orthorhombic Pb4SiGe5 (#44); LAK (remark: doubtful: it includes the strain energy of another functional's geometry); E_form: 0.3 eV atom⁻¹
zinc-blende GaN (F-43m), +0.8% uniaxial strain along [001]; LDA; lowest ω_opt(Γ) (< 0 if imaginary): 549.4 cm-1
loellingite iron diarsenide; vdW-DF-cx+U; G_Hill: 117.2 GPa; E_Hill: 274.3 GPa; Poisson's ratio (Hill): 0.170; isotropic aggregate VP: 6.219 km s⁻¹; transverse sound velocity vt of the polycrystalline aggregate: 3.920 km s⁻¹; elastic Debye temperature θD: 521.6 K [measured: Debye temperature 510 K (single crystal, calorimetric, specific heat)]
trigonal Ga5AlN6 (#156), -3.6% biaxial strain in (10-10), no Poisson relaxation; PBE; static k value: 9
tetragonal perovskite barium titanium oxide; HSE06; calculated minimum direct band gap: 3.761 eV [measured: smallest direct gap 3.05 eV (tetragonal, single crystal, 298 K, from k^2 extrapolation, optical absorption edge)]
ε-Cu3Sn (#59), +2.4% biaxial strain in (001), no Poisson relaxation; LDA; DOS near EF (about ±0.2 eV): 0.257 states/eV per atom; strain-induced change in total energy: 15.14 meV per atom; mean in-plane stress σ∥ (positive = tensile): 7.034 GPa
orthorhombic ZrTaTi2Si4 (#25), 6 GPa; PBEsol; distance from tantalum to the furthest atom in its first coordination sphere: 2.943 Å; dilatation ΔV/V: -4.646 %
21R-carborundum; PET-OMat-S (machine-learned potential); V/N: 10 A^3/atom [measured: SiC (P3m1): volume 10.33 Å³/atom (diffraction)]
Ag2S (Cmcm), -1% biaxial strain in the (001) plane; PBEsol; lowest ω_opt(Γ) (< 0 if imaginary): 28.69 cm-1
4H-Au (P63/mmc), +1.5% uniaxial strain along [0001], other dimensions held; RPBE; mean Fermi speed: 13.40 10⁵ m/s
Y2HfSiO7 (Cm); MACE-MPA-0 (machine-learned potential) (remark: without LO-TO splitting); ω_max(Γ): 903 cm-1
trigonal LaYO3 (lanthanum yttriate) (#156), under biaxial strain of -0.5% in the (10-10) plane; SevenNet-l3i5+D3(BJ) (machine-learned potential); strain-induced change in total energy: 0.161 meV per atom; mean in-plane stress σ∥ (positive = tensile): -0.340 GPa
monoclinic Mg2CdO3 (#12), under biaxial strain of -1.5% in the (100) plane; LDA; V/N: 10 A^3/atom
orthorhombic TiCoSi4 (#38); PBE; DOS near EF (about ±0.2 eV): 0.545 states/eV per atom
SnSiO4 (Cmmm); PBE; lattice constant a: 6.328 Å; b lattice parameter: 6.506 Å; length of lattice vector c: 2.979 Å; crystal density: 5.708 g cm⁻³; mean nearest-neighbor separation: 1.854 Å
monoclinic InAlN2 (#8), under uniaxial strain of +3.6% in the [010] direction; LAK; electron effective mass m*: 0.21 m₀
Co2AsI, 2D slab, keeping the Fe2AsI lattice; rSCAN; DOS near EF (about ±0.2 eV): 0.945 states/eV per atom
hexagonal Sn3Si (#186); PBE; lowest ω_opt(Γ) (< 0 if imaginary): 28.97 cm-1
rhombohedral In4P2AsSb (#160); PBE+D4; V/N: 29 A^3/atom
monoclinic PtNiCu2 (#12); LAK (remark: doubtful: it includes the strain energy of another functional's geometry); E_form: -0.1 eV atom⁻¹
orthorhombic CsScMn2F10 (#51); PBE+U; E_form: -3.2 eV atom⁻¹
orthorhombic HfNbTiN3 (#44); PBEsol; DOS near EF (about ±0.2 eV): 0.363 states/eV per atom
rhombohedral Al5P3As2 (#160); PBEsol; electron effective mass m*: 0.32 m₀
orthorhombic CoPt2Ni (#47), under biaxial strain of -3% in the (001) plane; LDA; total magnetic moment per atom: 0.7 μ_B/atom